Simulation summary

compound; symmetry; case; measured; theory; remark; result
CoPt3; Pm-3m, #221; -; C11 297 GPa (L12 ordered (Cu3Au type), single crystal, 300 K, inelastic neutron scattering); vdW-DF3-opt2; -; "isotropic shear modulus 97.1 GPa; isotropic Young's modulus 257 GPa; isotropic Poisson's ratio 0.322; elastic constant C11 333 GPa; elastic constant C12 194 GPa; elastic constant C13 194 GPa"
Gd(NO3)(OH)2; P21; -; -; rVV10; -; spin moment of Gd 6.83 μB
IrS2; Pnma, #62; -; volume 16.54 Å³/atom (diffraction); MACE-MPA-0 (a learned potential that was trained on PBE), at its own relaxed structure and not DFT's; -; volume 17.4 Å³ per atom
CaFeSi2O6; C2/c, #15; -; -; DFT-HSE06; -; "elastic constant C33 258 GPa; elastic constant C44 66.7 GPa; elastic constant C66 22.0 GPa"
ICl; P2_1/c, #14; -; -; DFT-PBEsol; -; "lattice constant a 12.364 Å; lattice constant b 4.329 Å; lattice constant c 11.706 Å; cell angle β 114.08 degrees"
orthorhombic BiTaO4; -; at the r2SCAN geometry; BiTaO4 (P-1): band gap 3.06 eV (powder, UV-vis diffuse reflectance); G0W0 from PBE; -; calculated least direct gap 4.46 eV
La5Si3; I4/mcm, #140; -; -; PBE+D3; -; formation energy -0.64 eV per atom
orthorhombic SiS2; Ibam, #72; -; formation enthalpy -250 kJ/mol (298 K, thermochemical tables); revTPSS; it relaxed far from the starting structure; formation energy -0.73 eV per atom
skutterudite CoAs3; Im-3; -; volume 17.26 Å³/atom (diffraction); r²SCAN-L; -; volume 17.6 Å³ per atom
orthorhombic Cr7C3; -; -; a = 4.526, b = 7.01, c = 12.142 Å (diffraction, on the paper's own axes); vdW-DF-cx; -; "lattice constant a 4.455 Å; lattice constant b 6.869 Å; lattice constant c 11.967 Å"
sulvanite Cu3NbSe4; P-43m; -; band gap 2.17 eV (powder, diffuse reflectance edge); DFT-PBEsol; -; calculated band gap 1.33 eV
Zn2Te3O8; C2/c, #15; -; formation enthalpy -1722 kJ/mol (powder, 298.15 K, acid-solution calorimetry in 5 N HCl); DFT-PBEsol; -; formation energy -1.21 eV per atom
orthorhombic Cr3C2; -; -; volume 8.98 Å³/atom (diffraction); revPBE+D3; -; volume 8.5 Å³ per atom
chalcopyrite CdSnAs2; I-42d, #122; -; -; rVV10; -; volume 29.9 Å³ per atom
NaSmP2S6; P21/c; -; -; HSE06+D3; 4f levels left out; calculated band gap 3.76 eV
CeIn3; Pm-3m, #221; -; a = 4.68 Å (AuCu3 type); DFT-PBEsol; -; lattice constant a 4.624 Å